First-principles data

[PBEsol+D3(BJ)] orthorhombic Au4AgSn3 (Pmm2), -2% uniaxial strain along [001]: electronic DOS in a window of about ±0.2 eV centered on the Fermi energy = 0.380 states/eV per atom
[DFT (PBEsol)] CaInO2Cl (C2/m): calculated band gap Eg = 2.86 eV
[SG4] NiAs-type PtSn (P63/mmc), +0.75% biaxial strain in the (0001) plane: lowest ω_opt(Γ) (< 0 if imaginary) = 75.01 cm⁻¹
[DFT (PBEsol)] BaAg2TiF8 (P2/m) (remark: without LO-TO splitting): highest optical phonon frequency at Γ = 576 cm⁻¹
[DFT (PBEsol)] rhombohedral Na2PbHgCl6 (R3), -0.75% uniaxial strain along [1-100]: lowest ω_opt(Γ) (< 0 if imaginary) = 49.99 cm⁻¹, ε∞ (isotropic average) = 3.891, directionally averaged long-wavelength refractive index = 1.973
[DFT (PBEsol)] cubic Mg3HgTe4 (P-43m): polycrystalline shear modulus in the Voigt-Reuss-Hill approximation = 12.00 GPa, aggregate Young's modulus Y (VRH) = 32.54 GPa, single-crystal elastic constant C11 = 47.21 GPa, single-crystal elastic constant C12 = 32.71 GPa, single-crystal elastic constant C44 = 16.82 GPa
[WC] tetragonal V2W (I4/mmm), on the lattice of Ta2W: calculated band gap Eg = 0.00 eV
[HSE12] orthorhombic Al4P2AsSb (Amm2): calculated direct band gap = 1.476 eV
[DFT (PBEsol)] BaSrScAsO6 (F-43m): enthalpy of formation = -2.71 eV/atom
[HSE06 hybrid DFT] monoclinic Au2In2TeSe3 (C2): calculated band gap Eg = 0.69 eV
[r2SCAN meta-GGA] tetragonal CuAl3P2Se2 (P-4m2), +2% biaxial strain in the (001) plane: lattice constant a = 3.970 Å, unit-cell parameter c = 10.87 Å, ρ_calc = 3.531 g/cc, mean nearest-neighbour distance = 2.397 Å, min. P–1NN distance = 2.384 Å, largest P–ligand distance in the first coordination shell = 2.393 Å
[DFT-LDA] Rb2MnCl4 (I4/mmm): magnetization M = 0.00 μB per atom
[revTPSS] rhombohedral Mg4SnS4Te (R3m) (remark: doubtful: it includes the strain energy of another functional's geometry): enthalpy of formation = -1.18 eV/atom
[HISS] cubic Ni3Ga (Pm-3m) (remark: doubtful): atomic volume = 11.2 Å^3/atom
[r2SCAN meta-GGA] monoclinic AgP2 (P2_1/c): lattice constant a = 6.212 Å, b = 5.084 Å, unit-cell parameter c = 7.843 Å, ρ_calc = 4.961 g/cc, mean nearest-neighbour distance = 2.298 Å, lattice parameter β (conventional cell) = 113.4 degrees [experiment: a = 6.217, b = 5.059, c = 7.806 Å (on the paper's own axes), density = 5.01 g/cm³]
[HSE06 hybrid DFT] A15 V3Ir, -1.5% uniaxial strain along [001]: atomic volume = 13.1 Å^3/atom [experiment: unstrained V3Ir (Pm-3n): volume = 13.70 Å³/atom (diffraction)]
[HSEsol+SOC] orthorhombic Al3GaInN5 (Imm2): calculated direct band gap = 3.829 eV
[r2SCAN+D3(BJ)] trigonal NaGaSTe (P-3m1): electronic DOS in a window of about ±0.2 eV centered on the Fermi energy = 0.720 states/eV per atom
[DFT (PBEsol)] hexagonal SrHfAu2Ga2 (P-6m2) (remark: without LO-TO splitting): highest optical phonon frequency at Γ = 208 cm⁻¹
[r2SCAN50] trigonal In6NP4As (P3m1), at 2 GPa: calculated direct band gap = 1.998 eV
[DFT (PBEsol)] monoclinic CdMgZnTe3 (Cc): bulk modulus = 42 GPa
[r2SCAN meta-GGA] cubic TaMn4Ru (F-43m), -1% biaxial strain in the (111) plane: electronic DOS in a window of about ±0.2 eV centered on the Fermi energy = 0.870 states/eV per atom, energy relative to the unstrained structure = 3.986 meV atom⁻¹, avg. in-plane stress (+ = tension) = -5.355 GPa
[r2SCAN meta-GGA] CaZnSi (I41md): resistivity ρ at 300 K = 39.5 micro-ohm cm
[HISS] RbCdIrBrCl5 (P1): bulk modulus = 18 GPa
[HSE06 hybrid DFT] tetragonal Hf3TiC2N2 (P4/mmm): atomic volume = 11.5 Å^3/atom
[B3LYP] orthorhombic BaO2 (Cmcm), -2.4% uniaxial strain along [010]: calculated band gap Eg = 4.54 eV
[HSE06 hybrid DFT] tetragonal Na2TlSbSe4 (I-42m) (remark: doubtful): reciprocal of the direction-averaged inverse hole effective mass = 0.833 m_e
[WC] hexagonal Cs2Zn2AsSb (P-6m2): atomic volume = 33.1 Å^3/atom
[PET-OMat-S (machine-learned potential)] cubic Ca4Pt (Pm-3m): atomic volume = 36.4 Å^3/atom
[r2SCAN+rVV10] rhombohedral Pb2CdSn2S5 (R-3m), +0.75% biaxial strain in the (0001) plane: energy relative to the unstrained structure = 0.769 meV atom⁻¹, avg. in-plane stress (+ = tension) = 0.678 GPa
[r2SCAN meta-GGA] monoclinic CsKP2O4 (C2) (remark: without LO-TO splitting): highest optical phonon frequency at Γ = 873 cm⁻¹
[rVV10] SnZr3SSe7 (P3m1): electron band mass = 0.49 m_e